DFT results

## monoclinic O<sub>5</sub>Ta<sub>2</sub> (C2/m, #12), pressure: 6 GPa
PBEsol results
lowest Γ-point phonon frequency excluding acoustic modes (imaginary reported as negative): -121.1 cm^-1
direction-averaged optical dielectric constant: 5.423
zero-frequency electronic refractive index (directional average): 2.329
experimental value: O5Ta2 (phase not stated) at ambient pressure: electronic permittivity 4.84 (refractive index squared), refractive index 2.24 (single crystal, at 514.5 nm)

## Ca3S2Te (P-3m1), -2.25% biaxial strain in the (0001) plane
PET-OMat-S (machine-learned potential) results
volume per atom: 25.5 A^3/atom

## Cs2HgCl (Cmcm)
r²SCAN results
density: 4.388 g/cm3
⟨d<sub>NN</sub>⟩: 3.348 Å
unit-cell parameter a: 5.035 Å
b-axis length: 29.57 Å
cell length c: 5.102 Å
average distance from the Cl site to its 6 nearest neighbors: 3.552 Å

## Pb2CuAuO4 (P4/mmm)
PBEsol results
remark: without LO-TO splitting
top zone-centre optical mode: 675 cm^-1

## Al4NP2Sb (P-4m2), +1.6% biaxial strain in the (110) plane, other dimensions held
r²SCAN results
total energy per atom referenced to zero strain: 6.157 meV atom⁻¹
average in-plane stress (tensile positive): 3.128 GPa

## orthorhombic FSY (Pnma, #62), -3% biaxial strain parallel to (001)
r2SCAN+D3(BJ) results
volume per atom: 19.3 A^3/atom
experimental value: unstrained FSY (P63/mmc): volume 19.88 Å³/atom (diffraction)

## monoclinic Ge<sub>4</sub>HfLu (Pm, #6)
PBEsol results
remark: doubtful: it relaxed to a cell whose proportions differ from the given one's by over 8%; without LO-TO splitting
top zone-centre optical mode: 243 cm^-1

## BaCaSe2 (P63/mmc)
SCAN+rVV10 results
volume per atom: 30.5 A^3/atom